DFT results

## Br6Cs2GePb in P4/mmm
PET-MAD-S 1.6 (machine-learned potential) results
atomic volume: 38.2 Å3/atom

## CsCdI2Br in C2
PBE+SOC results
atomic volume: 40.6 Å3/atom

## hexagonal trisodium antimonide in P6_3/mmc, (0001) biaxial strain, ε = -1.5%
PBEsol results
atomic volume: 28.0 Å3/atom
measured: unstrained Na3Sb (P63/mmc): volume = 29.48 Å³/atom (diffraction)

## CoPdCu in P-3m1
EAM (force field) results
atomic volume: 12.8 Å3/atom

## Cd4SSe2Te in P3m1, (0001) biaxial strain, ε = +1.5%
PBE results
atomic volume: 30.6 Å3/atom

## Ge2Si2TaTi in C2
SevenNet-l3i5 (machine-learned potential) results
atomic volume: 15.4 Å3/atom

## ordered Ga0.5Al0.5P in R3m
MACE-MPA-0 (machine-learned potential) results
atomic volume: 20.8 Å3/atom

## ClNNi2 in P-4m2
PET-OMAD-S (machine-learned potential) results
atomic volume: 12.6 Å3/atom

## mercury(II) sulfate (HgSO4) in Pmn2_1
PBE results
atomic volume: 13.8 Å3/atom
measured: volume = 12.59 Å³/atom (diffraction)

## Br3Cs2HfI3 in R3m
r²SCAN results
atomic volume: 41.8 Å3/atom

## ordered Cd0.2Zn0.8S in R3m
PBEsol results
atomic volume: 20.3 Å3/atom

## vacancy-ordered double perovskite K2PtBr6 in Fm-3m
PET-MAD-S 1.6 (machine-learned potential) results
atomic volume: 31.1 Å3/atom
measured: volume = 30.80 Å³/atom (diffraction)